Computed values

formula & space group & measured & theory & remark & enthalpy of formation [eV atom⁻¹] \\
\hline
Ag2ZnGeSeTe3 & Cm & - & OFR2 & doubtful: it includes the strain energy of another functional's geometry & -0.2 \\
cubic cadmium(II) fluoride & - & formation enthalpy -700 kJ/mol (298 K, thermochemical tables) & rev-vdW-DF2 & - & -2.3 \\
ZrTaV2Ge2 & P4mm & - & DFT-r2SCAN & - & -0.6 \\
Al7InO12 & Pm & - & r2SCAN+rVV10 & - & -2.9 \\
Ba3CaFeRuO9 & P3m1 & - & SCAN & doubtful: it includes the strain energy of another functional's geometry & -2.4 \\
Mg4ZnO5 & R3m & - & DFT-PBEsol & - & -2.4 \\
CaTi2Pt3 & P4/mmm & - & DFT-HSE06 & - & -1.0 \\
NiAs-type PtSn & P63/mmc & formation enthalpy -117 kJ/mol, or -0.607 eV per atom (give or take 0.022, at 298 K, by direct calorimetry) & RPA@r2SCAN & - & -0.6 \\